A neutral O vacancy (site 1 of 4) in LaNbO4 in P21 (24-atom cell) was studied in RS-DDH, where its calculated widest DOS gap near the Fermi level E_F equals 3.248 eV and its calculated electronic gap between occupied and empty levels equals 1.369 eV. Experimentally, LaNbO4 (C2/c) has an optical gap of 4.35 eV (from a fit that allows for excitons, at an unstated temperature, by diffuse reflectance, on a powder).
Te on the Se site (next to 4 Ca) in BaCa2MgSe4 in Cmcm (sublattice concentration 1/16) was studied in PET-OMat-S (machine-learned potential), where its substitutional energy equals 0.61 eV.
Te substituting for I (next to 1 Ca and 2 Sr) in SrCaI4 in P2/m (1 in 16) was studied in PBEsol+D3, where its M_tot per cell equals 1 μB and its largest on-site spin moment equals 0.316 μB.
Within DD-r2SCANH, K2NaCoN6O12 in Fm-3 is found to have a calculated widest DOS gap near the Fermi level E_F of 6.456 eV and a calculated electronic gap between occupied and empty levels of 6.456 eV.
Within LDA, YBiNb2O8 in I-4 is found to have a mixing energy relative to BiNbO4 and YNbO4 in the I41/a structure of 4.358 meV atom⁻¹.
VSn(10-11) surface in P6/mmm (d_slab = 7.6 Å) was studied in HSE06, where its density of states within about 0.2 eV of the Fermi energy equals 0.430 states/eV per atom.
Ti6Sn2O(111) surface in Fm-3m (d_slab = 19.1 Å) was studied in r²SCAN, where its work function φ equals 4.30 eV.
Within r2SCAN+D3(BJ)-ATM, Al5GaP5As in P1 is found to have a volume per atom of 20.7 Å3/atom.